We ran r²SCAN+D3(BJ) on tetragonal Mo4C3 (I4/mmm) and found that its V/N is 11 Å3/atom.
When SiC (I212121) (+0.5% biaxial strain in the (001) plane) is calculated with vdW-DF3-opt2, the V/N is 11 Å3/atom. In experiments on unstrained SiC (R3m), the volume is 10.35 Å³/atom (diffraction).